First-principles data

Cd7HgS8 (space group P3m1) by TPSSh -> calculated largest spacing between adjacent energy levels near the Fermi level 1.533 eV, calculated electronic gap between occupied and empty levels 1.533 eV
Sr2Pt4AlSi3 (space group P-4m2), neutral Pt vacancy (site 3 of 3), 30-atom cell by DFT (PBEsol) -> density of states N(E) averaged over approximately EF ± 0.4 eV 0.449 states/eV per atom
ordered Hf0.25Zr0.75N (space group No. 187), Hf_Zr^{×} center (site 2 of 2), cell size N_atoms = 32 by DFT (r2SCAN) -> average outward displacement of the defect's nearest neighbors -0.021 Å, maximum host-atom displacement 0.021 Å
Ge3SeTe2 (space group No. 156) by DFT (r2SCAN) -> E_f -0.07 eV/atom
Ag5CuSn2 (space group Fmm2), neutral Cu vacancy, 32-atom cell by r2SCAN+SOC -> density of states N(E) averaged over approximately EF ± 0.4 eV 0.284 states/eV per atom
AgMg3Pt12 (space group No. 123), Va_Pt^{×} center (site 1 of 5), cell size N_atoms = 32 by hybrid DFT (HSE06) -> density of states N(E) averaged over approximately EF ± 0.4 eV 0.604 states/eV per atom
CPZr3(100) surface (space group No. 63), 6.9 Å thick film by BLYP -> vacuum work function 2.45 eV
Ag6CaLa2(10-10) surface (space group No. 191), 7.1 Å thick film by r2SCAN+SOC -> vacuum work function 3.48 eV
AlBiTe3 (space group No. 11) by PET-OMat-S (machine-learned potential) -> K0 14 GPa
AgHgPS4 (space group No. 7), Sb_S center (site 1 of 4), substitution level 1/16 by SCAN0 (remark: doubtful) -> calculated largest spacing between adjacent energy levels near the Fermi level 1.890 eV; vs experiment: undoped AgHgPS4 (Pc): band gap = 2.63 eV (optical band gap)
Cs2ThIBr5 (space group I4mm) by DFT (PBEsol) -> calculated energy gap 3.65 eV
alpha-BaCu2Se2(001) surface, 5.3 Å thick film by HSE12s -> ionization energy 4.08 eV
NbZn6Zr (space group No. 123), Va_Zr^{×} center, 32-atom cell, μi = μi(pure element) by DFT (r2SCAN) -> E_f 3.02 eV
Cl2HLa (space group No. 194), Va_La^{×} center, cell size N_atoms = 32 by DFT (LDA) -> total magnetic moment per cell 1.003 μ_B
AgCu9 (space group C2/m), (010) surface, 7.2 Å film by HISS -> vacuum work function 4.27 eV
La2O6ScY (space group No. 146), Ti_La center (site 2 of 2), substitution level 1/6 by DFT (PBEsol) -> substitution energy 1.37 eV